Simulation summary

* Pt-Ir-Pd-Ni compound Pt3Ir2PdNi6 in Pmm2, #25: PET-OMat-S (machine-learned potential) volume 13.1 Å³ per atom
* Ca3GeO in Imma, #74, +0.75% uniaxial strain parallel to [010]: HSE06 hybrid DFT volume 21.1 Å³ per atom [observed: unstrained Ca3GeO (Pm-3m): volume 21.14 Å³/atom (diffraction)]
* TiRu2MoN4 (titanium ruthenium molybdenum nitride) in P-3m1, #164, under 3 GPa pressure: r2SCAN meta-GGA volume 9.9 Å³ per atom
* L12-ordered Pt3Co: BEEF-vdW volume 14.9 Å³ per atom [observed: volume 14.06 Å³/atom (diffraction)]
* Sn2Cd2SeS3 in I4/mmm, #139: PET-MAD-S 1.6 (machine-learned potential) volume 23.1 Å³ per atom
* ZnPdSrAsSb in P4/nmm, #129: MS-B86bl volume 22.4 Å³ per atom
* CsPbI3 in Cmcm: HSE06 hybrid DFT volume 47.7 Å³ per atom [observed: CsPbI3 (Pnma): volume 44.39 Å³/atom (293 K, diffraction)]
* Rn in P6_3/mmc, #194: HSE06+D3 (remark: doubtful: two programs disagree under rVV10) volume 76.9 Å³ per atom
* Fe2CrCSn in P4/mmm, #123, (001)-plane biaxial strain: -2%: MACE-MPA-0 (machine-learned potential) volume 11.6 Å³ per atom
* Ca2TaO3 (calcium tantalum oxide) in Immm, #71, under 8 GPa pressure: DFT (PBEsol) volume 11.5 Å³ per atom
* ScHfPd4Si2 (scandium hafnium palladium silicide) in Amm2, #38: r²SCAN+rVV10 volume 15.7 Å³ per atom
* alpha-N in Pa-3, #205: HSE06+D3 (remark: doubtful: two programs disagree under rev-vdW-DF2) volume 21.3 Å³ per atom
* Zr2HfS3Se3 in R3, #146, -1% uniaxial strain parallel to [11-20]: rev-vdW-DF2 volume 23.5 Å³ per atom
* C2H5N11O2 in P-1, #2, under 3 GPa pressure: HSE06+D3 volume 9.2 Å³ per atom [observed: C2H5N11O2 (P-1) at ambient pressure: volume 10.44 Å³/atom (153 K, diffraction)]
* CsK2MnO4 (cesium potassium manganese oxide) in I-42m, #121: HSE06 hybrid DFT volume 20.2 Å³ per atom
* Ni3Cu in Pmmn: EAM (force field) volume 11.3 Å³ per atom
* CsRbAg2Br6 (cesium rubidium silver bromide) in I-4m2, #119: r2SCAN meta-GGA (remark: doubtful: the cells may differ in a second way, such as a distortion that only some of them made, so their differences needn't come from the stated change) volume 31.8 Å³ per atom
* rock-salt YS: AM05 volume 20.4 Å³ per atom [observed: volume 20.65 Å³/atom (diffraction)]
* 1T-NbS2: GFN1-xTB (tight binding) volume 15.3 Å³ per atom
* PbNiC2O6 in R-3m: MACE-MPA-0 (machine-learned potential) volume 11.8 Å³ per atom
* Ta2TiVC3 (tantalum titanium vanadium carbide) in Cm, #8: DFT (PBEsol) volume 11.5 Å³ per atom
* InGa5P6 (indium gallium phosphide) in Pmm2, #25: DFT (PBEsol) volume 20.9 Å³ per atom
* orthorhombic PdGe, (001)-plane biaxial strain: -3.6%: SevenNet-0 (machine-learned potential) volume 16.3 Å³ per atom [observed: unstrained PdGe (Pnma): volume 15.75 Å³/atom (diffraction)]
* ZrHfSbAs in P-6m2, #187: mBEEF volume 21.4 Å³ per atom